According to HSEsol, stannite-type Cu$_{2}$ZnSiTe$_{4}$ has a mean atomic volume of 26.0 A^3/atom.
According to hybrid DFT (HSE06), NaAuO$_{2}$ [C2/m] has a mean atomic volume of 13.6 A^3/atom.
According to r²SCAN+U, Li2FeF4 [C2] has a mean atomic volume of 10.8 A^3/atom.
At the DFT (r2SCAN) level, TaWC$_{2}$ [P6$_{3}$/mmc] shows a mean atomic volume of 10.8 A^3/atom.
According to r²SCAN0, calcite LuBO$_{3}$ [R-3c] has a mean atomic volume of 11.2 A^3/atom. In experiments on LuBO3 (R-3c), the volume is 11.31 Å³/atom (diffraction).
According to DFT (r2SCAN), AgAsSe$_{2}$ [P2$_{1}$/c] has a mean atomic volume of 27.9 A^3/atom. As measured, AgAsSe2 (R-3m) has a volume of 22.54 Å³/atom (diffraction).
At the DFT (r2SCAN) level, BaRuO$_{4}$ [I-42m] shows a mean atomic volume of 18.5 A^3/atom.
At the DFT (r2SCAN) level, TiMnAs$_{2}$ [P-3m1] shows a mean atomic volume of 17.4 A^3/atom.